Computed values

Crystal	Space group	System	Method	Volume [Å³/atom]	expt.
SrAlPt₂Ga₄	Amm2	-	GGA-PBEsol	18.1	-
Ba₅SrS₂Se₄	C2/m	-	r2SCAN meta-GGA	34.5	-
Ag₂ZnPbTe₄	I-42m	at 4 gigapascals	DFT-LDA	29.2	-
BaNaMg2In2	P-3m1	-	PET-OMat-S (machine-learned potential)	31.0	-
face-centered cubic palladium	-	(111) in-plane biaxial strain of -1.5%	GFN1-xTB (tight binding)	15.7	unstrained Pd (Fm-3m): volume = 14.71 Å³/atom (diffraction)
TiHfGe	P4/nmm	-	r2SCAN meta-GGA	18.3	-
4H-tin disulfide	-	(0001) in-plane biaxial strain of +1%	DFT-LDA	22.1	-
CsSr₂SbO	P4/mmm	-	MACE-MPA-0 (machine-learned potential)	30.4	-
Fr5CuO2Se	P4/mmm	-	GGA-PBEsol	37.0	-
TiSi₂S₆	P-31m	-	LAK	17.7	-
Ga₂Se₃ (gallium(III) selenide)	I4₁md	(001) in-plane biaxial strain of -1.2%	GGA-PBEsol	27.0	unstrained Ga2Se3 (Cc): volume = 24.56 Å³/atom (diffraction)
Cu2ZnHfS4	I-42m	-0.8% biaxial strain in the (001) plane	PBEsol+U	19.0	-